Calculated properties

According to the Boltzmann equation for a metal (on r2SCAN's electron-phonon coupling, with PBEsol's spin-orbit correction), orthorhombic Sc4TaN5 in Immm has an electron λ_mfp (300 K, r2SCAN, any SOC correction applied) of 5.1 nm, a phonon contribution to the electrical resistivity at 300 K at the r2SCAN level, with any spin-orbit coupling (SOC) correction included of 48.06 μΩ-cm, a r2SCAN resistivity of a square wire of width 8 nm at 300 K, including any spin-orbit correction of 37.7 μΩ-cm, a Drude relaxation time at 300 K (r2SCAN, with any spin-orbit correction) of 5.1 fs, a resistivity anisotropy ρ_max/ρ_min of 3.72 and an intrinsic (phonon-limited) resistivity along the easy transport direction at 300 K of 30.86 μΩ-cm.

According to r2SCAN+rVV10, Ac3Zn2Si4 in C2/m has a net spin moment of 0.0 μB per atom.

At the r2SCAN level, the (110) surface of AlTi2O5 in Cmcm shows an E_surf of 0.9 J/m².

According to derived from AMSET without the carriers' screening of phonons (r2SCAN's bands fitted to HSE06's, with spin-orbit coupling), and from the phonons' Boltzmann equation (r2SCAN), tetragonal HgBeSe2 in I-42d has a maximum p-type thermoelectric figure of merit at 600 K (κ_L scaled from 300 K) of 0.45.

According to a learned potential, quasi-harmonic to first order, on a structure that the potential relaxed and DFT didn't, rhombohedral Sc6MoO12 in R-3 has an average linear thermal expansion coefficient at 300 K (machine-learning potential) of 7.3 10⁻⁶/K, a mean α_L (ML potential, 300–1000 K) of 8.7 10⁻⁶/K, an average Grüneisen parameter at 300 K from a machine-learning potential of 1.43, a (∂P/∂T)_V at 300 K from a machine-learned interatomic potential of 3.93 MPa/K, a linear thermal expansion coefficient along the a axis at 300 K from a machine-learning potential of 6.9 10⁻⁶/K and an α_b (300 K, MLIP) of 6.9 10⁻⁶/K.

According to HSE06, monoclinic SrGa2As2 in P2/m has a computed E_g (direct) of 0.83 eV and a computed fundamental gap including spin–orbit effects of 0.82 eV.

According to HSE06, c-elemental silicon has a V/N of 20 Å³ per atom. In the lab, Si (Fd-3m) shows a volume of 20.02 Å³/atom (300 K, diffraction).

At the r2SCAN level, cubic Ti2ReRh in Fm-3m shows a bulk modulus of 229 GPa.